HSE06+D3 predicts that BaTm2ZnO5 in Pnma (remark: 4f levels left out) has a theoretical minimum direct band gap of 4.78 eV.
DD-r2SCANH with spin-orbit coupling predicts that rock-salt cesium fluoride (on the r2SCAN structure) has a theoretical minimum direct band gap of 10.33 eV.
revPBE predicts that NaB3O5 in P21/c has a theoretical minimum direct band gap of 5.34 eV.
r2SCAN0 predicts that trirutile-type magnesium tantalate has a theoretical minimum direct band gap of 5.63 eV. As measured, it has a band gap of 4.28 eV (absorption edge in optical transmission).
mBJ gives chalcopyrite copper gallium sulfide in I$\bar{4}$2d (on the r2SCAN structure) a theoretical minimum direct band gap of 1.71 eV. As measured, CuGaS2 (I-42d) has a band gap of 2.4 eV (chalcopyrite, direct).
HSEsol gives wolframite-type MgMoO4 in P2/c a theoretical minimum direct band gap of 4.13 eV. In experiments on MgMoO4 (C2/m), the band gap is 4.97 eV (single crystal, optical absorption edge).
HSE06 hybrid DFT gives Na$_{7}$Co$_{2}$O$_{6}$ in C2/c (on the r2SCAN structure) a theoretical minimum direct band gap of 1.54 eV.
rVV10 gives Li$_{2}$SiO$_{3}$ (lithium metasilicate) in Cmc2$_{1}$ a theoretical minimum direct band gap of 5.32 eV.